DFT results

Task: estimate the r²SCAN result for Ti4CoAlN2 (space group P-6m2) (at 3 GPa).
Answer: a-axis length 2.936 Å, c 12.99 Å, calculated density 5.229 g/cm3, ⟨dNN⟩ 2.220 Å, distance from nitrogen to the closest atom in its first coordination shell 2.066 Å and largest N–ligand distance in the first coordination shell 2.087 Å

Task: estimate the DFT-LDA result for CuAu-ordered Ga0.5Al0.5N.
Answer: heat of formation -1.2 eV/atom

Task: estimate the DFT-LDA result for NbReS2Se2 (space group P-6m2) (at 6 GPa) (remark: doubtful).
Answer: density of states at the Fermi level 0.568 states/eV per atom

Task: estimate the rigid-ion Morse (force field) result for cubic TiBaO3 (under uniaxial strain of +4.5% in the [001] direction).
Answer: V/N 13 Å3/atom
As measured, unstrained TiBaO3 (Pm-3m) has a volume of 13.14 Å³/atom (298 K, diffraction).